Formula & Space group & Case & Theory & Remark & Result & measured \\
\hline
thortveitite-type Mn2P2O7 & C2/m & - & HSE03 & - & maximum spin magnetic moment on a single atom 4.627 μ_B & - \\
molybdenum monoarsenide (MoAs) & P6$_{3}$/mmc & (11$\bar{2}$0) surface, d$_{slab}$ = 6.6 Å & DFT-PBEsol & - & work function φ 4.75 eV & - \\
NiPt$_{3}$Si$_{4}$ & Cm & - & DFT-r2SCAN & - & avg. distance from Ni to its 6 NNs 2.404 Å & - \\
GeSb$_{2}$Se$_{2}$Te$_{2}$ & R3m & 2D sheet, 1-layer & PBE+rVV10L & doubtful: it includes the strain energy of another functional's geometry & enthalpy of formation -0.12 eV per atom & - \\
GaSr$_{6}$N$_{5}$ & P6$_{3}$/mcm & neutral vacancy on the Sr sublattice, 24-atom supercell & DFT-HSE06 & - & computed ε(lowest unoccupied) − ε(highest occupied) 0.817 eV; total magnetic moment per cell 2 μ_B; maximum spin magnetic moment on a single atom 0.568 μ_B & - \\
CsCl-type ZnY & - & - & MS2 & - & cell volume per atom 22.3 Å3/atom & volume = 22.56 Å³/atom (diffraction) \\
Sn$_{3}$Cd$_{3}$Ni$_{2}$PtAg & Pm & - & DFT-PBE & - & enthalpy of formation -0.13 eV per atom & - \\
Pd$_{2}$LaAs$_{2}$ & I4/mmm & (100) surface, d$_{slab}$ = 6.5 Å & WC & - & work function φ 3.84 eV & - \\